When GeSi5 (space group C2/m) is calculated with GFN1-xTB (tight binding), the calculated largest spacing between adjacent energy levels near the Fermi level is 0.223 eV and the calculated E_LUMO − E_HOMO is 0.223 eV.
We ran HSE06@PBE on the neutral O vacancy in alpha-Ga2O3 (40-site supercell) and found that its calculated largest spacing between adjacent energy levels near the Fermi level is 2.800 eV and its calculated E_LUMO − E_HOMO is 2.800 eV. When undoped Ga2O3 (α, corundum, R-3c) is measured, the band gap is 5.1 eV.
When O at the N position (next to 1 Ge and 2 Si) in ordered Ge0.5Si2.5N4 (space group I-4, No. 82) (1 out of 16) is calculated with PBE0@PBE, the calculated largest spacing between adjacent energy levels near the Fermi level is 2.065 eV, the calculated E_LUMO − E_HOMO is 1.947 eV, the total spin magnetic moment of the cell is 1 μ_B and the highest spin magnetic moment among all atomic sites is 0.228 μ_B.
We ran HSE06@PBE on Cl at the O position (site 1 of 6) in Ba3Sr3P4O16 (space group C2/m, No. 12) (1 out of 16) (remark: doubtful) and found that its calculated largest spacing between adjacent energy levels near the Fermi level is 2.392 eV.
When B2CSe (space group R3m) is calculated with HSE06, the calculated largest spacing between adjacent energy levels near the Fermi level is 1.421 eV and the calculated E_LUMO − E_HOMO is 1.421 eV.
We ran PBE on B2S2Te (space group I41md) and found that its calculated largest spacing between adjacent energy levels near the Fermi level is 1.829 eV and its calculated E_LUMO − E_HOMO is 1.829 eV.
When ilmenite NiTiO3 is calculated with r2SCAN, the calculated largest spacing between adjacent energy levels near the Fermi level is 2.259 eV and the calculated E_LUMO − E_HOMO is 2.259 eV.
We ran HSE06 on the neutral O interstitial in ordered LaI1.5Br1.5 (space group P3, No. 143) (24-site supercell) and found that its calculated largest spacing between adjacent energy levels near the Fermi level is 2.929 eV and its calculated E_LUMO − E_HOMO is 2.929 eV.
We ran PBEsol on ordered Si1.5Ge1.5N4 (space group Pm, No. 6) and found that its calculated largest spacing between adjacent energy levels near the Fermi level is 3.269 eV and its calculated E_LUMO − E_HOMO is 3.269 eV.
When the neutral O vacancy (6-fold site) in strontium gallium tantalum oxide Sr2GaTaO6 (space group I4/m, No. 87) (30-site supercell) is calculated with PBEsol, the calculated largest spacing between adjacent energy levels near the Fermi level is 2.170 eV and the calculated E_LUMO − E_HOMO is 2.170 eV.
We ran LDA on Na6AsPS8 (space group P-4, No. 81) and found that its calculated largest spacing between adjacent energy levels near the Fermi level is 1.587 eV and its calculated E_LUMO − E_HOMO is 1.587 eV.
When Cs at the Sr position in strontium gallium aluminum telluride SrGaAlTe4 (space group I222, No. 23) (1 out of 4) is calculated with PBE, the calculated largest spacing between adjacent energy levels near the Fermi level is 0.938 eV and the calculated E_LUMO − E_HOMO is 0.000 eV.
When GaAl2N3 (space group P3m1) is calculated with PBEsol, the calculated largest spacing between adjacent energy levels near the Fermi level is 2.933 eV and the calculated E_LUMO − E_HOMO is 2.933 eV. Experimentally, GaAl2N3 (alloy, P63mc) has a band gap of 4.87 eV (film, optical transmittance and reflectance).
When chalcopyrite InGaP2 (space group I-42d) is calculated with HSE06@PBE, the calculated largest spacing between adjacent energy levels near the Fermi level is 1.942 eV and the calculated E_LUMO − E_HOMO is 1.942 eV. Experiment gives InGaP2 (phase not stated) a band gap of 1.8 eV.
When InGaAl2N4 (space group Cm) is calculated with HSE06, the calculated largest spacing between adjacent energy levels near the Fermi level is 2.984 eV and the calculated E_LUMO − E_HOMO is 2.984 eV.
We ran rev-vdW-DF2 on Au at the Ge position in GeSb2Te4 (space group R3m, No. 160) (1 out of 4) and found that its calculated largest spacing between adjacent energy levels near the Fermi level is 0.229 eV and its calculated E_LUMO − E_HOMO is 0.000 eV.
We ran PBEsol on AlIn3P4 (space group P-43m) and found that its calculated largest spacing between adjacent energy levels near the Fermi level is 1.208 eV and its calculated E_LUMO − E_HOMO is 1.208 eV. In the lab, AlIn3P4 (alloy, P63mc) shows a band gap of 2.05 eV (nanostructure, 300 K, cathodoluminescence).
We ran r2SCAN on F at the O position in rutile-type ZrO2 (25% F-doped, under +1% (001) epitaxial strain) and found that its calculated largest spacing between adjacent energy levels near the Fermi level is 4.116 eV and its calculated E_LUMO − E_HOMO is 0.000 eV. As measured, undoped ZrO2 (phase not stated) has a band gap of 5.8 eV (indirect).
When the strontium cadmium oxide Sr5CdO6 (space group Pmmm, No. 47) is calculated with HSE06, the calculated largest spacing between adjacent energy levels near the Fermi level is 3.614 eV and the calculated E_LUMO − E_HOMO is 3.614 eV.
We ran LDA on Ge at the In position in magnesium indium titanium nitride MgIn2TiN4 (space group P-6m2, No. 187) (1 out of 8) and found that its calculated largest spacing between adjacent energy levels near the Fermi level is 0.427 eV and its calculated E_LUMO − E_HOMO is 0.000 eV.
We ran PBE on the lanthanum yttrium aluminum oxide LaYAl2O6 (space group R32, No. 155) and found that its calculated largest spacing between adjacent energy levels near the Fermi level is 4.584 eV and its calculated E_LUMO − E_HOMO is 4.584 eV.
When the cesium gold oxide CsAu3O2 (space group P-3m1, No. 164) is calculated with LDA, the calculated largest spacing between adjacent energy levels near the Fermi level is 1.602 eV and the calculated E_LUMO − E_HOMO is 1.602 eV.
When WMoSSe3 (space group P3m1, No. 156) is calculated with LAK, the calculated largest spacing between adjacent energy levels near the Fermi level is 1.040 eV and the calculated E_LUMO − E_HOMO is 1.040 eV.
When Sn3SiO8 (space group Cmmm) is calculated with PBE, the calculated largest spacing between adjacent energy levels near the Fermi level is 1.293 eV and the calculated E_LUMO − E_HOMO is 1.293 eV.